DFT results

Formula, Symmetry, System, measured, Functional, Result
InBP2, "P-4m2, tetragonal", -, -, DFT-LDA, bulk modulus 107 GPa
TiAlRu2, "P4/mmm, tetragonal", -, -, r²SCAN, density 8.303 g/cm³; mean distance to the nearest neighbour 2.615 Å; lattice constant a 3.033 Å; lattice constant c 6.021 Å; mean distance from the Al site to its 8 nearest neighbours 2.610 Å
HfZr3N4, "P-6m2, hexagonal", -, -, GGA-PBEsol, lattice constant a 3.154 Å; lattice constant c 10.86 Å; density 9.020 g/cm³; mean distance to the nearest neighbour 2.267 Å
HfZrN2, "P4/mmm, tetragonal", -, -, GGA-PBEsol, density 10.66 g/cm³; mean distance to the nearest neighbour 2.262 Å; lattice constant a 3.202 Å; lattice constant c 4.524 Å; mean distance from the N site to its 6 nearest neighbours 2.264 Å
CaCd2P2, "P-3m1, trigonal", -1.2% equibiaxial strain in (0001), unstrained CaCd2P2 (P-3m1): volume = 22.28 Å³/atom (diffraction), GGA-PBEsol, volume 21.4 Å³/atom
ZrPt3, P63/mmc, on the lattice of ZrNi3, -, GGA-PBEsol, calculated band gap 0.00 eV
NbIr3, "Pm-3m, cubic", -, -, r²SCAN, phonon-limited resistivity at 300 K 7.8 μΩ cm
Ti4CN3, "Pm-3m, cubic", -, -, PET-OMAD-S (machine-learned potential), shear modulus (Hill average) 182.0 GPa; Young's modulus (Hill average) 448.9 GPa; highest zone-centre vibration of the computed cell 638.8 cm⁻¹; energy of mixing from TiC and TiN in the Fm-3m structure -32.01 meV/atom; Poisson's ratio (Hill average) 0.233; longitudinal speed of sound in a polycrystal 9.827 km/s